As4SOSe4 in #8 was studied in HSE06+D3(BJ), where its theoretical band gap equals 1.42 eV.
Within DD-RSH-CAM+SOC, ordered Ba0.75Ca0.25Se in #65 (using the Ba3CaTe4 cell parameters) is found to have a theoretical band gap of 3.48 eV.
Within r2SCAN+D3(BJ)-ATM, ordered BaMgSe0.5S1.5 in #25 (+2% axial strain in the [001] direction) is found to have a theoretical band gap of 2.49 eV.
Within HSE06, Dy2Ni2Te in P-6m2 is found to have a theoretical band gap of 0.00 eV.
Zr2AuZn in Pmmm was studied in PBEsol, where its theoretical band gap equals 0.00 eV.
Within HSE06, MoVTaP3 in #8 is found to have a theoretical band gap of 0.00 eV.
LaH2Br in R-3m was studied in LDA, where its theoretical band gap equals 1.82 eV.
ZnBeTe2 in #160 ((0001)-plane biaxial strain: +3%) was studied in PBEsol, where its theoretical band gap equals 1.72 eV.
Within HISS, AlB5P5As in #6 (+1% axial strain in the [010] direction) is found to have a theoretical band gap of 0.95 eV.
Within HSE06+D3(BJ), Bi3SbSe2Te4 in #160 (+1.5% strain along [1-100], no Poisson relaxation) is found to have a theoretical band gap of 0.63 eV.
Within r2SCAN+D3(BJ), ordered GeS0.5Se1.5 in #8 is found to have a theoretical band gap of 1.43 eV.
Ba2AgAuO4 in C2/m was studied in HSE06, where its theoretical band gap equals 2.15 eV.
B2NP in #156 (ε_biax = +3% in the (11-20) plane, all other strains zero) was studied in LC-ωPBE, where its theoretical band gap equals 6.01 eV.
Within HSE06, NiPdIn2 in #123 ([001]–[100] shear strain: +2.25%) is found to have a theoretical band gap of 0.00 eV.
Within HSE06, TiLi2K2Se4 in #21 ([100]–[001] shear strain: +1.5%) is found to have a theoretical band gap of 2.70 eV.
SnPo in #216 was studied in HSE06, where its theoretical band gap equals 0.00 eV.
CsRbY2O4 in P-6m2 was studied in HSE06, where its theoretical band gap equals 4.52 eV.
Within mBEEF, MgBeSe2 in Cm is found to have a theoretical band gap of 3.68 eV.
SnAg2CaTe4 in #121 was studied in HSE06, where its theoretical band gap equals 1.36 eV.
SbRhF6 in #148 was studied in LDA, where its theoretical band gap equals 1.20 eV.
Within rSCAN, zincblende gallium(III) phosphide in #216 is found to have a theoretical band gap of 1.90 eV. Experiment gives GaP (F-43m) a band gap of 2.2 eV (surface-barrier photoresponse).
Ga2MgTe4 in #166 was studied in TM, where its theoretical band gap equals 0.17 eV.
Within HSE06, TlYSe2 in #194 (ε_biax = +2% in the (0001) plane, all other strains zero) is found to have a theoretical band gap of 1.85 eV.
Ge3SSe5 in #156 was studied in HSE06+D3(BJ), where its theoretical band gap equals 0.30 eV.